Calculated properties

## trigonal MgAl$_2$SnO$_6$ [P$\bar{3}$m1, no. 164], (0001) in-plane biaxial strain of -3%, no out-of-plane cell relaxation
MACE-MPA-0+D3(BJ) (machine-learned potential) results
energy relative to the unstrained cell: 28.78 meV/atom
mean in-plane stress, positive in tension: -15.07 GPa

## tetragonal MgHgBr$_4$ [P$\bar{4}$m2, no. 115]
LDA+SOC results
hole mass (harmonic mean over directions): 0.898 m_e

## Ni [Fm-3m], +0.75% biaxial strain in the (111) plane
MACE-MPA-0 (machine-learned potential) results
energy relative to the unstrained cell: 1.650 meV/atom
mean in-plane stress, positive in tension: 3.168 GPa

## monoclinic YAlGa$_6$N$_8$ [C2/m, no. 12]
DFT (r2SCAN) results
volume: 10.0 Å³ per atom

## trigonal HfNbAlC [P$\bar{3}$m1, no. 164], -1.5% axial strain in the [0001] direction
DFT (r2SCAN) results
lattice constant a: 3.196 Å
lattice constant c: 13.91 Å
density: 8.379 g/cm³
mean distance to the nearest neighbour: 2.379 Å
shortest distance from Hf to its first shell of neighbours: 2.236 Å
longest distance from Hf to its first shell of neighbours: 2.236 Å

## B2 NiAl [Pm-3m]
DFT (LDA) results
density of states within about 0.2 eV of the Fermi level: 0.394 states/eV per atom
mean Fermi velocity: 7.630 10⁵ m/s

## MgO [Fm-3m]
hybrid DFT (HSE06) results
calculated smallest direct gap: 6.235 eV
experiment: band gap = 7.8 eV (magnesia)

## ZrNi4As2 [P42/mnm], +1% biaxial strain in the (001) plane
DFT (r2SCAN) results
density of states within about 0.4 eV of the Fermi level: 0.705 states/eV per atom

## orthorhombic Sr$_2$Mn$_2$O$_5$ [Pbam, no. 55], (100)-layered antiferromagnetic order
DFT-PBEsol results
volume: 12.2 Å³ per atom
experiment: Sr2Mn2O5 (Pbam): volume = 12.58 Å³/atom (diffraction)

## vanadium aluminium carbide MAX phase, +2% axial strain in the [0001] direction
revTPSS results
density of states within about 0.2 eV of the Fermi level: 0.559 states/eV per atom

## orthorhombic Hf$_2$ZrC$_3$ [Immm, no. 71]
DFT-PBEsol results
lattice constant a: 3.272 Å
lattice constant b: 4.627 Å
lattice constant c: 9.817 Å
density: 10.82 g/cm³
mean distance to the nearest neighbour: 2.305 Å

## CrFe3 [R-3m]
vdW-DF results
remark: not the ground state; doubtful
density of states within about 0.2 eV of the Fermi level: 1.371 states/eV per atom
mean Fermi velocity: 2.993 10⁵ m/s
spin polarisation near the Fermi level: 9.91 %
largest spin moment on one atom: 1.793 μB

## tetragonal PtZnSeTe [P4/mmm, no. 123], +2.4% axial strain in the [110] direction
PET-MAD-S 1.6 (machine-learned potential) results
volume: 20.8 Å³ per atom

## monoclinic PtPd$_4$CoSi$_3$ [Pm, no. 6], shear strain of +4.5% between the [001] and [010] directions
DFT-PBEsol results
density of states within about 0.2 eV of the Fermi level: 0.471 states/eV per atom
spin polarisation near the Fermi level: -40.13 %
largest spin moment on one atom: 0.818 μB
energy relative to the unstrained cell: 9.153 meV/atom
shear stress: 4.773 GPa

## GeSi2O6 [C222], at 12 GPa
PW91 results
remark: doubtful
hole mass (harmonic mean over directions): 2.286 m_e

## rhombohedral KMn$_{11}$O$_{17}$ [R3m, no. 160]
DFT (r2SCAN) results
largest spin moment on one atom: 4.430 μB

## ZnSiN2 [R3m]
PBE+D3(BJ) results
bulk modulus: 180 GPa

## tetragonal Hg$_2$GeSe$_4$ [I$\bar{4}$, no. 82], at the lattice parameters of Hg$_2$SnSe$_4$
RPBE results
calculated smallest direct gap: 0.528 eV
experiment: unstrained Hg2GeSe4 (low-temperature tetragonal, I-4): band gap = 1.17 eV

## TaNbSe5 [I4mm]
DFT-PBE results
energy of formation: -0.25 eV per atom

## LiSbTe2 [R-3m]
LAK results
remark: doubtful
mean electron mass: 0.23 electron masses

## zinc-blende cadmium(II) telluride [F$\bar{4}$3m, no. 216]
DFT (r2SCAN) results
mean electron mass: 0.09 electron masses
experiment: electron mass = 0.096 m_e (cubic)

## SnO2 [P63/mmc]
hybrid DFT (HSE06) results
calculated smallest direct gap: 3.159 eV
experiment: SnO2 (rutile, P42/mnm): band gap = 3.5 eV

## cubic HfCu$_5$ [F$\bar{4}$3m, no. 216], at 10 GPa
DFT-PBE results
density of states within about 0.2 eV of the Fermi level: 0.541 states/eV per atom

## hexagonal Ru$_4$CuAl$_5$ [P$\bar{6}$m2, no. 187]
DFT (LDA) results
energy of formation: -0.39 eV per atom